SrNb2O6 (P21/c): theory against experiment

Volume. Calculations give 13.22 Å³/atom with HSE06, 13.26 Å³/atom with r2SCAN and 13.18 Å³/atom with r2SCANh. In the lab it is 13.18 Å³/atom (diffraction).

Band gap. Calculations give 4.53 eV with HSE06, 4.87 eV with GW (G0W0@r2SCAN), 5.00 eV with G0W0 with spin-orbit coupling, 5.28 eV with DD-r2SCANH with spin-orbit coupling, 4.39 eV with r2SCANh and 3.53 eV with r2SCAN. Measurements give 4.18 eV (powder, UV-vis diffuse reflectance absorption edge).